Bi_Sn in a sheet of TiMgSnTe4 (1 in 4) was studied in DFT-PBE (remark: doubtful), where its work function equals 4.89 eV. Within SevenNet-0 (machine-learned potential), neutral Va_Y (site 1 of 2) in YSm [P-6m2] (32-atom cell, Sm-rich) is found to have a formation energy of 0.95 eV. Neutral Va_Ga in Ga3Pd2La [P6/mmm] (36-atom cell, from the pure elements) was studied in DFT (r2SCAN), where its formation energy equals 1.52 eV. Neutral Te_i in MoW3Se7Te [P3m1] (36-atom cell, from the pure elements) was studied in revTPSS (remark: doubtful: it includes the strain energy of another functional's geometry), where its formation energy equals 2.31 eV. A nanosheet of arsenic triselenide (As2Se3) [C2/m] (4 layers) was studied in PBE+D3(BJ), where its cleavage energy equals 0.55 J/m². Neutral Va_As (site 2 of 2) in GaLiNa2As2 [Cmce] (24-atom cell) was studied in DFT-PBE, where its mean outward shift of the defect site's first shell of neighbours equals -0.074 Å and its largest shift of a host atom equals 0.164 Å. Within DFT-PBEsol, NbTiO4 [I-4m2] is found to have a magnetic moment of 0.09 μB per atom. InSc2YN4 [I-4m2] was studied in DFT-PBEsol, where its hole mass (harmonic mean over directions) equals 0.401 m_e, its shear modulus (Hill average) equals 126.2 GPa, its Young's modulus (Hill average) equals 309.9 GPa, its elastic constant C11 equals 340.7 GPa and its elastic constant C12 equals 109.8 GPa. Within rev-vdW-DF2, neutral Mo_Se (site 1 of 4) in MoW3Se8 [Pmm2] (24-atom cell) is found to have a mean outward shift of the defect site's first shell of neighbours of -0.093 Å and a largest shift of a host atom of 0.098 Å. Within DFT-PBEsol, the AlInP2 (100) surface [Pmn21] (6.0 Å film) is found to have a calculated band gap of 1.11 eV. Experiment gives Al0.5In0.5P (alloy, F-43m) a smallest direct gap of 2.69 eV (film, 5 K). Within DFT-PBEsol, CrGe2Se3 [Immm] is found to have a density of states within about 0.4 eV of the Fermi level of 0.280 states/eV per atom, a spin polarisation near the Fermi level of 93.68 % and a largest spin moment on one atom of 3.567 μB. Pb5S3Se2 [R-3m] was studied in DFT-PBEsol, where its formation energy equals -0.55 eV per atom. Si_Al in 2H-silver aluminate (1 in 8) was studied in DFT-PBEsol, where its substitution energy equals 1.80 eV. Neutral Va_Ge (next to 1 C) in Ge3C [R3m] (28-atom cell) was studied in DFT (r2SCAN), where its largest shift of a host atom equals 0.510 Å. Within HSE06@PBE, the ZnCd2S2Se (010) surface [Imm2] (6.1 Å film) is found to have an electron affinity of 3.60 eV. Within DFT (r2SCAN), the AlZnScO4 (11-20) surface [R3m] (8.0 Å film) is found to have an electron affinity of 2.44 eV. Within HSE06@PBE, a sheet of 4H-SnS2 [P63mc] (1 layer) is found to have an electron affinity of 4.94 eV. Experiment gives SnS2 (P-3m1) an electron affinity of 4.24 eV. Within rSCAN, a nanosheet of beryllium chloride (BeCl2) [P-3m1] (2 layers) is found to have a calculated smallest direct gap of 6.888 eV. The (010) surface of α-PbF2 [Pnma] (5.8 Å film) was studied in HSE06@PBE, where its electron affinity equals 1.47 eV. Within MS2, Pt2SSe3 [P2/m] is found to have a density of states within about 0.4 eV of the Fermi level of 0.177 states/eV per atom. Al4C2Si [R-3m] was studied in DFT-PBE, where its bulk modulus equals 117 GPa. Within rigid-ion Morse (force field), Li4SiGe3O10 [P1] is found to have an energy of mixing from Li2Si2O5 and Li2Ge2O5 in the Ccc2 structure of 2.981 meV/atom. Within rigid-ion Morse (force field), SnTiSrBaO6 [F-43m] is found to have a shear modulus (Hill average) of 90.58 GPa, a Young's modulus (Hill average) of 228.6 GPa, a highest zone-centre vibration of the computed cell of 832.7 cm⁻¹, a Poisson's ratio (Hill average) of 0.262, a longitudinal speed of sound in a polycrystal of 6.734 km/s and a transverse speed of sound in a polycrystal of 3.825 km/s. The (11-20) surface of Ga2PAs [P3m1] (3.9 Å film) was studied in DFT-PBEsol, where its surface energy equals 0.58 J/m².